First-principles data

Task: estimate the PET-OMat-S+D3(BJ) (machine-learned potential) result for MgAl2SnO6 (#164) (remark: without LO-TO splitting).
Answer: highest optical phonon frequency at Γ 939 cm-1

Task: estimate the DFT (PBEsol) result for Li2TlAsBr6 (R-3).
Answer: E_f -1.09 eV/atom

Q: What does r2SCAN meta-GGA give for bismuth oxytelluride (Bi2O2Te) (#139) (+1.6% biaxial strain parallel to (001))?
A: The softest optical mode frequency at q = 0 (negative if unstable) is -37.76 cm-1.

Q: What does rVV10 give for BiSb3Te6 (#160)?
A: The softest optical mode frequency at q = 0 (negative if unstable) is 18.77 cm-1.

Q: What does optB88-vdW give for LuAuGe (#186) (+1% uniaxial deformation along [1-100])?
A: The DOS within ~0.2 eV of E_F is 0.182 states/eV per atom.

Task: estimate the HSE12s result for Nb5Mo3 (#123).
Answer: softest optical mode frequency at q = 0 (negative if unstable) 38.71 cm-1

Task: estimate the HSE06+D3 result for Sb2S2Se (#166) (-0.75% biaxial strain parallel to (0001)).
Answer: computed VBM–CBM gap 1.04 eV
Experimentally, Sb2S2Se (alloy, Pnma) has a band gap of 1.42 eV (film, optical transmission).

Task: estimate the DFT (PBEsol) result for LaAg3In2 (#65).
Answer: E_f -0.31 eV/atom

Q: What does HSE12 give for cesium tungstate (Cs2WO4) (#121)?
A: The electron effective mass m* is 0.62 m_0.

Task: estimate the AK13 result for HgSb2F8 (#12) (remark: doubtful).
Answer: reciprocal of the direction-averaged inverse hole effective mass 2.107 m_0

Q: What does DFT (PBEsol) give for ordered Mg0.6Hg0.4Se (#119) (remark: doubtful)?
A: The average electronic part of the relative permittivity is 7.575 and the isotropically averaged refractive index n(λ → ∞) is 2.752.

Task: estimate the r2SCAN meta-GGA result for Sr3Sc2O5S (#123) (+2.25% biaxial strain in (001), no Poisson relaxation).
Answer: average nearest-neighbor distance 2.340 Å, minimum first-shell coordination distance d_min of S 3.402 Å and maximum first-shell bond length around sulfur 4.160 Å